DFT results

At the r2SCAN meta-GGA level, SrPt2Si (#166) shows a phonon-limited resistivity at 300 K along the best direction in r2SCAN of 10.78 μΩ cm, a ratio of the highest to the lowest resistivity by direction in r2SCAN of 15.97, a phonon-limited resistivity at 77 K by Ziman's formula in r2SCAN of 2.83 μΩ cm, a rise of the phonon-limited resistivity with temperature at 300 K in r2SCAN of 0.358 % per K, a Drude lifetime of the electrons at 300 K in r2SCAN of 8.3 fs and a plasma energy in r2SCAN of 6.15 eV.

According to r2SCAN+rVV10, the Ag3SnGe3SiP6(010) surface (#8) has a surface energy of 1.07 J/m².

According to HSE06 hybrid DFT, PbSn2GeTe4 (Cm) has a computed least direct gap of 0.51 eV.

At the the Bethe-Salpeter equation for an X-ray absorption spectrum (on r2SCAN's bands) level, KBiO2 (C2/c) shows a cross-section at the first peak of the O K edge by the Bethe-Salpeter equation of 2.29 Mb.

At the perturbation theory (r2SCAN) level, BaSrMgP2 (#36) shows an electronic permittivity, as AMSET was given it of 7.4.

At the r2SCAN+rVV10 level, CaSb2Te4 (#166) shows a magnetic moment of 0.00 μB per atom.

According to r2SCANh, of the electrons alone, at long wavelengths, Zn2Ti3O8 (#12) has a birefringence of 0.361 and a refractive index of 2.185.

At the r2SCAN meta-GGA level, GaSiP2ON5 (P1) shows a formation energy of -0.96 eV per atom.

According to Boltzmann equation in PET-OMat, on a structure that the potential relaxed and DFT didn't, ScWB4 (#55) (temperature: 300) has a mean lattice thermal conductivity at 300 K by the Boltzmann equation in a learned potential of 23.63 W/(m K), a mean lattice thermal conductivity with one isotope of each element at 300 K by the Boltzmann equation in a learned potential of 24.73 W/(m K), a mean width of the phonons, as a share of their frequency, at 300 K by the Boltzmann equation in a learned potential of 0.49 %, a share of the lattice thermal conductivity that is tunnelling between modes at 300 K by the Boltzmann equation in a learned potential of 1.00 %, a share of the heat-carrying phonons' scattering that is by four-phonon collisions at 300 K by the Boltzmann equation in a learned potential of 1.9 % and a free path beyond which half of the heat is carried at 300 K by the Boltzmann equation in a learned potential of 149.7 nm.

At the r2SCAN meta-GGA level, the Mo10Re3Al(107) surface (#123) shows a surface energy of 3.01 J/m².

According to r2SCAN meta-GGA, Mg2Ni (#63) has a density of 3.63 g/cm³, a cohesive energy of 2.71 eV/atom and a states at Fermi level of 0.423 per eV per atom. When Mg2Ni (Mg2Ni type, P6222) is measured, the density is 3.46 g/cm³.

At the HSE06 hybrid DFT level, Li2CuSb (#216) shows a computed least direct gap of 1.85 eV.

According to r2SCAN meta-GGA, Rb10Cu2Cd3Sn3Sb2 (#63) has a free path beyond which half of the heat is carried at 300 K by the Boltzmann equation in r2SCAN of 7.0 nm, a mean lattice thermal conductivity with one isotope of each element at 300 K by the Boltzmann equation in r2SCAN of 0.44 W/(m K) and a share of the heat-carrying phonons' scattering that is by four-phonon collisions at 300 K by the Boltzmann equation in r2SCAN of 15.0 %.

According to r2SCAN meta-GGA, MgGeTeO6 (#149) has a volume of 10.8 Å³ per atom.

At the r2SCAN meta-GGA level, SiB4O8 (#5) shows a bulk modulus of 151 GPa.

According to r2SCAN+rVV10, Si7Se2 (#119) has a shear modulus of 29 GPa and a Young's modulus of 73 GPa.

According to HSE06 hybrid DFT, Ba6Sr3Pb3Cu6Sn6Sb2S32 (R3) has a formation energy of -1.04 eV per atom.

According to HSE06 hybrid DFT, Ga3AlP4 (P-43m) has a magnetic moment of 0.00 μB per atom.

According to r2SCAN+U, CsFeO2 (#122) has a density of 4.94 g/cm³ and an energy above competing phases of -107 meV/atom.

At the r2SCAN meta-GGA level, PaRuSiP7 (#147) shows a density of 5.30 g/cm³, an energy above competing phases of 180 meV/atom and a cohesive energy of 4.57 eV/atom.

At the r2SCAN meta-GGA level, Cu2MgTiO4 (#10) shows a magnetic moment of 0.00 μB per atom.

At the r2SCAN meta-GGA level, marcasite-type RuTe2 (#58) shows a volume of 23.1 Å³ per atom. Experiment gives it a volume of 22.66 Å³/atom (diffraction).

According to r2SCAN meta-GGA, PbSn2O6 (#14) has a density of 7.96 g/cm³, an energy above competing phases of 20 meV/atom and a cohesive energy of 4.48 eV/atom.

At the HSEsol, of the electrons alone, at long wavelengths level, In2AlAs3 (#119) shows a birefringence of 0.017 and a refractive index of 3.184.